## MnRhP4 (P2/m), neutral O interstitial, 24-atom cell
LDA results
remark: doubtful
density of states within about 0.4 eV of the Fermi energy: 0.348 states/eV per atom

## keatite (silica) (#96), (001) surface plane, 9.1 Å slab
PBEsol results
average distance from each atom to its closest neighbor: 1.599 Å
vertical distance between the film's topmost and bottommost nuclei: 9.297 Å
minimum nearest-neighbour distance: 1.513 Å

## indium nitride (InN)
HSE06 results
computed electronic band gap: 0.76 eV
lab value: band gap 0.7 eV (photoluminescence)

## Zn2CdMgO4 (#156), (11-20) surface plane, 8.3 Å slab
PBE+D3 results
ionization potential: 5.54 eV

## Sn2S3Se (Pm), sheet, 3 layers
r2SCAN+rVV10 results
remark: doubtful
EA: 5.19 eV

## Mo3TiC2N2 (#164), (11-20) surface plane, 4.3 Å slab
r²SCAN results
density of states within about 0.2 eV of the Fermi energy: 0.592 states/eV per atom

## Zn3CdSe4 (I-42m)
r2SCAN+D4 results
incompressibility: 25 GPa

## SiGe (#156), antimony incorporated on the silicon sublattice (site 3 of 8), 1 out of 24
PBEsol results
lattice parameter a: 3.941 Å
cell parameter along the c axis: 25.80 Å
⟨d⟩ from the doped site to its 4 NNs: 2.628 Å
volumetric strain based on volume per atom: 1.313 %